Calculated properties

[DFT-r2SCAN] NaBi(SO₄)₂ [C2/m, No. 12]: net magnetic moment = 0.00 μB/atom
[r2SCAN+rVV10] TiSn₂O₄ [P4₂/mbc, No. 135]: calculated least direct gap = 1.23 eV; vs experiment: band gap 1.5 eV (powder, surface photovoltage spectroscopy)
[DFT-r2SCAN] K₂NaCrAs₂ [Ibam, No. 72]: volume = 27.2 Å³/atom
[DFT-r2SCAN] Ce₂Co₂In [P4/mbm, No. 127]: shear modulus = 33.2 GPa, Young's modulus = 86 GPa